Simulation summary

| formula | symmetry | measured | method | volume [Å³/atom] |
|---|---|---|---|---|
| Ni4CoO8 | C2/m | - | DFT-HSE06 | 10.0 |
| Ta2PdS6 | C2/m | volume = 19.25 Å³/atom (diffraction) | vdW-DF3-opt2 | 19.2 |
| ZnNb3S6 | P6322 | - | DFT-r2SCAN | 18.2 |
| Y3ZrN4 | R-3m | - | DFT-r2SCAN | 13.9 |